SiGe (space group P63mc, #186) by DFT (LDA) => theoretical smallest valence-to-conduction band gap at the same k-point 0.860 eV
KRbS (space group P42/mmc, #131) by DFT-r2SCAN => mean atomic volume 37 Å³/atom
Mg2GeO4 (space group Imma), +2% uniaxial strain along [001] by GAM => mean atomic volume 11 Å³/atom [lab value: unstrained Mg2GeO4 (Fd-3m): volume 10.01 Å³/atom (diffraction)]
VCo3Ga2 (space group P4/mmm) by DFT-r2SCAN => ΔHf -0.1 eV per atom
TiCoRuCu (space group F-43m, #216) by DFT-HSE06 => ΔHf -0.2 eV per atom
MgBeSn2P4 (space group I-4, #82) by PET-OMAD-S (machine-learned potential) => ΔHf -0.2 eV per atom
Ca3LaFe4C4 (space group I4mm, #107), under biaxial strain of -0.5% in the (100) plane by SevenNet-0 (machine-learned potential) => frequency of the lowest Γ-point optical mode (negative values denote imaginary frequencies) 64.11 1/cm
YTi5Al4 (space group P4/mmm, #123) by r2SCAN+D3(BJ)-ATM => DOS near EF (about ±0.2 eV) 0.910 states/eV per atom